trigonal Co2ZnGe2 [#164], keeping the Co2SiGe2 lattice; HISS; calculated band gap 0.00 eV
CaZn2P2 [P-3m1], +1.5% uniaxial strain along [11-20]; GGA-PBEsol; calculated band gap 0.54 eV
trigonal LaYCN2O2 [#156]; HISS+SOC; calculated band gap 5.65 eV
trigonal NaLiBe2P2 [#164]; HSE; calculated band gap 2.25 eV
Sn2TiSe4Te2 [C2/m]; PBEsol+DMFT; calculated band gap 0.00 eV
WSe2 [P63mc]; HSE06+D3(BJ); calculated band gap 1.56 eV; vs experiment: WSe2 (P63/mmc): band gap 1.16 eV (single crystal, indirect, photocurrent spectroscopy)
monoclinic MgZnCd2Te4 [#8]; GW (G0W0@r2SCAN); calculated band gap 2.24 eV
monoclinic In2BiSbS2 [#8], [010] axis strained uniaxially by -2%; r2SCAN+D3(BJ); calculated band gap 1.14 eV
anatase-type ZrO2 [#141], at 8 gigapascals; HSE; calculated band gap 5.67 eV; vs experiment: ZrO2 (phase not stated) at ambient pressure: band gap 5.8 eV (indirect)
monoclinic CuAg2Ni3O6 [#12]; OFR2; calculated band gap 0.00 eV
rhombohedral SiBr3 [#148], at 2 gigapascals; HSE06+D3; calculated band gap 5.21 eV
tetragonal Nb3Cu2 [#139], keeping the V3Cu2 lattice; LAK; calculated band gap 0.00 eV
Ba2AsI [R-3m]; r2SCAN0; calculated band gap 2.71 eV
cubic In2MnZnF6 [#225]; HSE; calculated band gap 3.76 eV
tetragonal Cr5Ru3 [#123]; r²SCAN; calculated band gap 0.00 eV; vs experiment: Cr5Ru3 (phase not stated): band gap 0 eV (a metal, no gap)
tetragonal Mg2ZrPt4Ge [#123]; HSE; calculated band gap 0.00 eV
rhombohedral KBiSSe [#160]; GW (G0W0@r2SCAN); calculated band gap 2.15 eV
orthorhombic RbAuSe [#63]; BEEF-vdW; calculated band gap 1.73 eV
monoclinic MgZn5S4Te2 [#8], keeping the CdZn5S4Te2 lattice; DD-r2SCANH; calculated band gap 2.41 eV
SbInSe3 [P21/m]; GGA-PBEsol; calculated band gap 0.34 eV; vs experiment: SbInSe3 (Pnma): band gap 0.92 eV (optical measurement)
tetragonal MgSc2CSb [#123]; r²SCAN; calculated band gap 0.00 eV
tetragonal Ir2PtNi [#119], keeping the Ir2CoNi lattice; HSE; calculated band gap 0.00 eV
CdZn4S5 [R3m], on the lattice of CdZn4Se5; GGA-PBEsol; calculated band gap 1.14 eV; vs experiment: CdZn4S5 (alloy, F-43m): band gap 3.25 eV (film, 190 nm, optical absorption)
orthorhombic Sn2CN4 [#41], [001] axis strained uniaxially by +2.4%; MGGAC; calculated band gap 2.41 eV
tetragonal Ni3Ga [#139]; LDA; calculated band gap 0.00 eV; vs experiment: Ni3Ga (Cu3Au type, Pm-3m): band gap 0 eV (a metal, no gap)
trigonal NbHfC [#156], keeping the NbWC lattice; HSE; calculated band gap 0.00 eV
rhombohedral BaPbS2 [#166]; HSE; calculated band gap 2.55 eV
In2PAs [P3m1]; r²SCAN; calculated band gap 0.50 eV
orthorhombic Ga2PAs [#26]; mBJ; calculated band gap 1.84 eV; vs experiment: Ga2PAs (alloy, F-43m): band gap 2.0 eV (300 K)
monoclinic CuAgB2S2Se2 [#5], -0.8% biaxial strain parallel to (010); HSE; calculated band gap 2.67 eV
trigonal ScAlN2 [#156], at 2.5 gigapascals; PBE0; calculated band gap 5.22 eV
PtPbS2Se [C2/m], on the lattice of PtGeS2Se; optB88-vdW (remark: doubtful: so small a gap may close between the k-points); calculated band gap 0.04 eV